{"formula": "CdHg2Zn2Te5", "sg": "Imm2", "case": "(010) surface, 6.7 Å film", "xc": "PET-OMat-S (machine-learned potential)", "γ_surf [J/m^2]": 0.2}
{"formula": "(001) GeSiO4 surface", "sg": "P2/c, No. 13", "case": "7.0 Å film", "xc": "vdW-DF-C09", "E_vac − E_VBM [eV]": 7.2}
{"formula": "(100) rutile VO2 surface", "case": "4.5 Å film", "xc": "DFT (PBEsol)", "remark": "doubtful: differences from other cells or methods may come from unequal k-meshes, smearings or other settings", "maximum spin magnetic moment on a single atom [μB]": 0.757}
{"formula": "(11-20) rhombohedral CsGeBr3 surface", "case": "16.0 Å film", "xc": "revPBE", "remark": "doubtful: it includes the strain energy of another functional's geometry", "γ_surf [J/m^2]": 0.0}
{"formula": "(11-20) rhombohedral GeTe surface", "case": "10.4 Å film", "xc": "revPBE+SOC", "electron affinity χ [eV]": 4.1, "experimental value": "GeTe (R3m): electron affinity 4.2 eV (2e+20 carriers per cm³, from Al-Al2O3-GeTe junction, tunnelling)"}
{"formula": "(001) ScBN2 surface", "sg": "C2/m, No. 12", "case": "4.9 Å film", "xc": "DFT (PBEsol)", "work function [eV]": 4.7}
{"formula": "LaAgO2", "sg": "P63/mmc, No. 194", "case": "neutral Ag vacancy (V_{Ag}), 32-atom cell, from the pure elements", "xc": "DFT (PBE)", "E_f [eV]": 1.7}
{"formula": "CoZn", "sg": "P-6m2", "case": "(11-20) surface, 6.4 Å film", "xc": "DFT (PBEsol)", "N(E) within ~0.2 eV of EF [states/eV per atom]": 0.842, "spin polarization near EF [%]": -55.79, "maximum spin magnetic moment on a single atom [μB]": 1.593}
{"formula": "SrAlSnH", "sg": "P3m1", "case": "(11-20) surface, 6.7 Å film", "xc": "HSE06 hybrid DFT", "electron affinity χ [eV]": 3.7}
{"formula": "Si3GeO8", "sg": "P1, No. 1", "xc": "MACE-MPA-0 (machine-learned potential)", "ΔEf [eV/atom]": -2.6}
{"formula": "Mg4SnSiO8", "sg": "F-43m, No. 216", "case": "P substituting for O (P_{O}) (next to 1 Si), 6.25% P", "xc": "DFT (PBE)", "net spin magnetization integrated over the cell [μB]": 1, "maximum spin magnetic moment on a single atom [μB]": 0.344}
{"formula": "MgZn3O4", "sg": "P3m1, No. 156", "case": "Cl substituting for O (Cl_{O}) (site 1 of 4), 1 in 16", "xc": "SevenNet-l3i5 (machine-learned potential)", "energy of substitution [eV]": 2.0}
{"formula": "In3GaP4", "sg": "P1", "case": "Ti substituting for In (site 3 of 3), 1 in 12", "xc": "HSE06 hybrid DFT", "remark": "doubtful", "calculated largest energy gap near the Fermi level [eV]": 1.244, "experimental value": "In0.75Ga0.25P (P63mc): band gap 1.6 eV (nanostructure, 10 K, photoluminescence assigned to band-to-band emission)"}
{"formula": "(010) Cu2GeSe3 surface", "sg": "Cc, No. 9", "case": "11.9 Å film", "xc": "r2SCAN meta-GGA", "E_vac − E_VBM [eV]": 4.9}
{"formula": "Si3C", "sg": "P-4m2", "case": "Al substituting for Si (next to 4 Si), 16.7% Al", "xc": "r2SCAN meta-GGA", "N(E) within ~0.4 eV of EF [states/eV per atom]": 0.236}
{"formula": "AgLi5AlSn", "sg": "R3m, No. 160", "case": "Pb substituting for Ag (Pb_{Ag}), 1 in 4", "xc": "DFT (PBE)", "remark": "doubtful: it includes the strain energy of another functional's geometry", "energy of substitution [eV]": 0.5}
{"formula": "(11-20) TaAl surface", "sg": "P-6m2, No. 187", "case": "5.9 Å film", "xc": "WC", "remark": "doubtful: it includes the strain energy of another functional's geometry", "γ_surf [J/m^2]": 2.2}
{"formula": "GaInAsSb", "sg": "P3m1, No. 156", "case": "neutral As vacancy (V_{As}), 36-atom cell", "xc": "DFT-LDA", "mean outward displacement of first-shell atoms from the defect site [Å]": -0.432, "displacement d_max of the most displaced host atom [Å]": 0.645}
{"formula": "(100) alpha-cristobalite-like CO2 surface", "sg": "P41212, No. 92", "case": "4.0 Å film", "xc": "DFT-LDA", "E_vac − E_VBM [eV]": 8.1}
{"formula": "Ti2AsPCl2", "sg": "Pm, No. 6", "case": "2D form, 2 layers", "xc": "DFT-LDA", "remark": "doubtful", "E_vac − E_VBM [eV]": 5.3}
{"formula": "(11-20) Zn5S4Se surface", "sg": "R3m, No. 160", "case": "7.7 Å film", "xc": "optB88-vdW", "remark": "doubtful: it includes the strain energy of another functional's geometry", "γ_surf [J/m^2]": 0.6}
{"formula": "(10-11) As3P surface", "sg": "R-3m, No. 166", "case": "5.4 Å film", "xc": "SCAN", "E_vac − E_VBM [eV]": 4.1}
{"formula": "Al2O3", "case": "slab cut parallel to the (0001) plane, about 9 Å thick", "xc": "r2SCAN meta-GGA", "electron affinity χ [eV]": 1.3}
{"formula": "zinc-blende SnGe", "xc": "DFT (PBE)", "ν_VRH": 0.240, "polycrystalline P-wave velocity [km/s]": 3.971, "speed of sound (shear waves, polycrystal) [km/s]": 2.324, "Debye temperature from elastic constants [K]": 246.8}
{"formula": "(11-20) ZrSiC2 surface", "sg": "P63mc, No. 186", "case": "8.2 Å film", "xc": "DFT (PBEsol)", "distance between the top and bottom atomic planes of the slab [Å]": 6.900}
{"formula": "(0001) D024 TiNi3 surface", "case": "6.2 Å film", "xc": "DFT (PBEsol)", "mean nearest-neighbour distance [Å]": 2.467, "distance between the top and bottom atomic planes of the slab [Å]": 4.029, "shortest interatomic distance d_min [Å]": 2.460}
{"formula": "InGa3Al2N6", "sg": "P3m1, No. 156", "case": "C substituting for N (C_{N}) (site 5 of 6), 1 in 18", "xc": "MACE-MPA-0 (machine-learned potential)", "energy of substitution [eV]": 2.3}
{"formula": "NaBiAsBr", "sg": "R3m", "case": "neutral Br vacancy, 28-atom cell, from the pure elements", "xc": "PBE+D3(BJ)", "remark": "doubtful", "E_f [eV]": 3.1}
{"formula": "Hf4C3N", "sg": "Pm-3m, No. 221", "xc": "SevenNet-0 (machine-learned potential)", "Hill-averaged shear modulus GH [GPa]": 143.6, "VRH-averaged elastic modulus E [GPa]": 363.2, "enthalpy of mixing ΔH_mix from the Fm-3m end members HfC and HfN [meV atom⁻¹]": -39.44, "ν_VRH": 0.265, "polycrystalline P-wave velocity [km/s]": 5.909, "speed of sound (shear waves, polycrystal) [km/s]": 3.342}
{"formula": "TiHf2O6", "sg": "C222", "case": "Ag substituting for Hf, 25% Ag", "xc": "LDA+U", "net spin magnetization integrated over the cell [μB]": 1, "maximum spin magnetic moment on a single atom [μB]": 0.238}
{"formula": "Hf2Te3S3", "case": "Zr substituting for Hf (10-fold site) in a sheet, under +1% of biaxial strain in its plane, 25% Zr", "xc": "DFT (PBEsol)", "work function [eV]": 4.8}
{"formula": "(110) NbNi2In surface", "sg": "P4/mmm, No. 123", "case": "4.4 Å film", "xc": "DFT (PBEsol)", "remark": "doubtful", "N(E) within ~0.2 eV of EF [states/eV per atom]": 0.443}